DFT results

| crystal | symmetry | case | functional | remark | V/N [Å^3/atom] | experiment |
|---|---|---|---|---|---|---|
| Ce$_{4}$Mn$_{4}$SiGe$_{3}$ | I4mm | external pressure of 5 GPa | DFT-r2SCAN | - | 18 | - |
| rutile SnO$_{2}$ | P4$_{2}$/mnm | - | DFT (LDA) | - | 12 | volume = 11.97 Å³/atom (diffraction) |
| Y$_{3}$Hg$_{2}$Ga | P4/mmm | - | mBEEF | - | 25 | - |
| Ag$_{2}$Cu$_{3}$Al$_{2}$ | C2/m | - | HSE12 | - | 14 | - |
| HfTaNb$_{4}$N$_{6}$ | P$\bar{6}$m2 | - | PET-MAD-S 1.6 (machine-learned potential) | - | 11 | - |
| CaZnSn | P6$_{3}$mc | external pressure of 0.5 GPa | DFT-HSE06 | - | 24 | CaZnSn (P63mc) at ambient pressure: volume = 23.86 Å³/atom (diffraction) |
| CdHg2ZnTe4 | Cm | - | DFT-r2SCAN | - | 34 | - |
| GeHfO$_{4}$ | P2$_{1}$/c | - | r2SCAN+D3(BJ)-ATM | - | 11 | GeHfO4 (I41/a): volume = 10.34 Å³/atom (diffraction) |
| MnGa | P2$_{1}$3 | - | AM05 | - | 13 | - |
| NbPtGa | F-43m | - | DFT (LDA) | - | 18 | - |
| CaAuAs | Cmcm | - | DFT-r2SCAN | - | 22 | - |
| HfAuIn | F$\bar{4}$3m | - | HSE12 | - | 22 | - |
| WMoRu3Rh3 | Amm2 | - | r2SCAN+SOC | - | 14 | - |
| RhPtAl$_{2}$ | Cmmm | - | MACE-MPA-0 (machine-learned potential) | - | 14 | - |
| YCu$_{2}$Si | P6$_{3}$/mmc | - | r2SCAN+SOC | - | 17 | - |
| NbReS$_{3}$Se | P3m1 | - | HSE06+D3(BJ) | - | 17 | - |
| Mn2Fe2PdNi | P2/m | - | DFT-PBEsol | doubtful: two programs disagree under PBEsol | 11 | - |
| Zn$_{3}$Si | P6$_{3}$/mmc | - | HSE12s | - | 16 | - |
| RbGeH$_{3}$ | P2$_{1}$/m | - | HISS | - | 19 | - |
| Ga$_{2}$AlP$_{2}$As | P3m1 | (0001) biaxial strain, ε = +2.4% | MS0 | - | 22 | - |
| L13 Pt$_{3}$Cu | - | - | DFT (LDA) | - | 14 | - |
| WV2C2 | R-3m | - | DFT-r2SCAN | - | 11 | - |
| ScAg$_{2}$In$_{4}$ | P4/mmm | - | DFT-r2SCAN | - | 22 | - |
| Li2ZnGeTe4 | I-4 | - | BLYP | - | 33 | - |